Calculated properties

| crystal | space group | system | experiment | theory | remark | result |
|---|---|---|---|---|---|---|
| Ba3MoN3 | Cmcm | - | - | PBEsol | - | volume 22 Å³/atom |
| Pd4SnSb | P4mm | - | - | SevenNet-l3i5 (machine-learned potential) | - | lowest optical phonon at the zone centre (negative if imaginary) 40.47 cm⁻¹ |
| Te | P21 | - | - | rev-vdW-DF2 | - | energy relative to the P41 structure 19.85 meV/atom |
| InFeGaF6 | C2 | - | - | HSE06 | - | largest spin moment on one atom 3.636 μB |
| Ir3Ag4Cu | P2/m | - | - | PBEsol | - | reflectance at 589 nm 68.30 %; refractive index at 589 nm 2.231; extinction coefficient at 589 nm 4.209; refractive index at 193 nm 1.329; extinction coefficient at 193 nm 1.583 |
| Ga4PAs3 | Amm2 | - | - | PET-OMAD-S (machine-learned potential) | - | volume 22 Å³/atom |
| cubic SnTe | - | uniaxial ε_[111] = +1.5%, ε⊥ = 0 | unstrained SnTe (rock salt, Fm-3m): band gap 0.18 eV | mBJ | - | calculated smallest direct gap 0.306 eV |
| CoB2 | Pmmn | - | - | vdW-DF-cx | - | density of states within about 0.2 eV of the Fermi level 0.653 states/eV per atom |
| NbCo3B2 | P6/mmm | - | - | PET-OMat-S (machine-learned potential) | without LO-TO splitting | highest zone-center phonon frequency 722 cm-1 |
| BaSrHf2O6 | R3m | - | - | LDA | doubtful: it includes the strain energy of another functional's geometry | formation energy -3.7 eV/atom |
| Rb3SeO4F | I4/mcm | - | - | r²SCAN | - | formation energy -1.9 eV/atom |
| MnZnCd2In3 | C2/m | - | - | SOGGA | - | spin polarisation near the Fermi level -13.55 %; largest spin moment on one atom 3.586 μB |